## lithium disulfide (LiS) (space group P6$_3$/mmc)
DFT (r2SCAN) results
theoretical band-gap energy: 1.42 eV

## CoFe$_3$Hf$_4$ (space group P4/mmm)
TASK results
theoretical band-gap energy: 0.00 eV

## C6Cl4S6Ru2 (space group C2/m), at 2 GPa
DFT-LDA results
theoretical band-gap energy: 1.59 eV

## MgCdHgSe3 (space group C2221)
hybrid DFT (HSE06) results
theoretical band-gap energy: 1.50 eV

## Zn$_3$Sc$_2$Hf (space group P4/mmm)
DFT-LDA results
theoretical band-gap energy: 0.00 eV

## HgCdO$_2$ (space group I$\bar{4}$2d)
DFT (PBEsol) results
theoretical band-gap energy: 0.00 eV

## W$_8$Ta$_2$Hf (space group C2/m), ε_[001] = +0.75%, uniaxial
hybrid DFT (HSE06) results
theoretical band-gap energy: 0.00 eV

## Zr$_5$Se$_6$Te$_4$ (space group P$\bar{3}$m1)
DFT-LDA results
theoretical band-gap energy: 0.00 eV

## FeAcLiH$_6$ (space group P3m1)
DFT (r2SCAN) results
theoretical band-gap energy: 1.12 eV

## Zr2GaB (space group R-3m), +0.5% biaxial strain in the (11-20) plane
hybrid DFT (HSE06) results
theoretical band-gap energy: 0.00 eV

## Cu$_3$MoTe$_4$ (space group P$\bar{4}$3m)
hybrid DFT (HSE06) results
theoretical band-gap energy: 0.00 eV

## h-boron nitride (space group P6$_3$/mmc), -4.5% (0001) biaxial strain
HSE06@PBE results
theoretical band-gap energy: 5.18 eV
experiment: unstrained BN (hexagonal (α-BN), P63/mmc): band gap 6.0 eV (approximate)

## MnK$_2$GeF$_6$ (space group R$\bar{3}$), +1% (0001) biaxial strain
DFT (r2SCAN) results
theoretical band-gap energy: 2.72 eV

## LaVMnP2 (space group I-4m2)
hybrid DFT (HSE06) results
remark: doubtful
theoretical band-gap energy: 0.00 eV

## Cd$_3$Pb$_3$SSe$_5$ (space group P3m1)
SCAN results
theoretical band-gap energy: 1.07 eV

## Al$_2$Ta$_5$W (space group P$\bar{4}$m2)
hybrid DFT (HSE06) results
theoretical band-gap energy: 0.00 eV

## Au8Ag3 (space group C2/m), +3% biaxial strain in the (001) plane
r2SCAN+SOC results
theoretical band-gap energy: 0.00 eV

## Pt$_3$NbS$_8$ (space group C2/m)
rev-vdW-DF2 results
theoretical band-gap energy: 0.00 eV

## Bi$_3$Sr$_4$Li$_4$Sb (space group I4mm), ε_[100] = +1.5%, uniaxial
BLYP+D3(BJ) results
theoretical band-gap energy: 0.92 eV

## CdSnSTe (space group Pm)
DFT (r2SCAN) results
theoretical band-gap energy: 0.00 eV

## GaCoLaSi (space group Cmcm), with the lattice vectors of LaPtGaSi
hybrid DFT (HSE06) results
theoretical band-gap energy: 0.00 eV

## TaSi2 (space group C2/m), on the lattice of TaAs2
SOGGA results
theoretical band-gap energy: 0.00 eV
experiment: unstrained TaSi2 (P6422): band gap 0 eV (a metal, no gap)

## tungsten dioxide (WO$_2$) (space group I4$_1$/a)
hybrid DFT (HSE06) results
theoretical band-gap energy: 0.00 eV

## Ta$_6$Te$_3$S (space group Amm2)
HSE06+D3(BJ) results
theoretical band-gap energy: 0.00 eV